Simulation summary

We ran DFT (r2SCAN) on Lu₆O₄₂Rb₈SnSr₆Te₇ (R3̄) and found that its density is 6.78 g/cm³, its energy above competing phases is -3 meV/atom and its cohesive energy is 4.95 eV/atom.
When Ca3TeSe2 (Cmcm) is calculated with DFT (r2SCAN), the energy of formation is -2.0 eV/atom.
When tetragonal AgI (P4/nmm) (non-spin-polarized) is calculated with r²SCAN+rVV10, the volume is 31 Å³/atom. When AgI (P6mm) is measured, the volume is 34.45 Å³/atom (diffraction).
We ran DFT (r2SCAN) on HfMn₄Zr (R3m) and found that its bulk modulus is 71 GPa.
When AtCrSe (Pmmn) is calculated with r²SCAN+rVV10, the energy of formation is -0.6 eV/atom.
When Fe₂Nb₄O₁₃ (C2/m) is calculated with DFT (r2SCAN), the largest atomic moment is 3.82 μB and the lead of parallel spins over the best other order is -123.1 meV per magnetic atom.
When Mo3O4 (I41/amd) is calculated with r²SCAN+U, the density is 6.53 g/cm³ and the energy above competing phases is 211 meV/atom.
We ran PBEsol+DMFT at 600 K on O₆RuSr₃Y (R3̄c) (double counting: following, bands: pbesol, kelvin: 600) and found that its magnetic ions' share of the states at the poorer edge of the gap by DMFT, taken as 0 if there is no gap or a wide band sets it is 74 %.